tetragonal Gd2PdAuSe5 (P-4m2)
functional: r²SCAN+rVV10
calculated electronic band gap: 0.00 eV

Co2Zr2TaN5 (C2/m)
functional: r²SCAN
calculated electronic band gap: 0.41 eV

monoclinic Mn4Fe5 (P2_1/m)
functional: r²SCAN
calculated electronic band gap: 0.00 eV

Ba4CuN3 (P-1)
functional: r²SCAN
calculated electronic band gap: 0.27 eV

monoclinic Sc3NbFe4Co2Be2 (Cm)
functional: BEEF-vdW
calculated electronic band gap: 0.00 eV

monoclinic Be2SiO4 (Pc)
functional: evGW0
calculated electronic band gap: 10.02 eV
measured: Be2SiO4 (R-3): band gap 8.5 eV (single crystal, 300 K, estimate from VUV reflection and luminescence excitation spectra)

monoclinic Ba5CAs2 (C2)
functional: r²SCAN
calculated electronic band gap: 0.00 eV

monoclinic CuMgV2O6 (P2/c)
functional: r²SCAN+U
calculated electronic band gap: 0.29 eV

BaAgAs (P-6m2)
functional: HSEsol
calculated electronic band gap: 0.30 eV

orthorhombic RbK2LiGe3Si (Pmn2_1)
functional: HSE06
calculated electronic band gap: 1.74 eV

NbTe5 (Cmcm)
functional: r²SCAN+rVV10
calculated electronic band gap: 0.00 eV

monoclinic InWO3 (P2_1/c)
functional: r²SCAN
calculated electronic band gap: 0.00 eV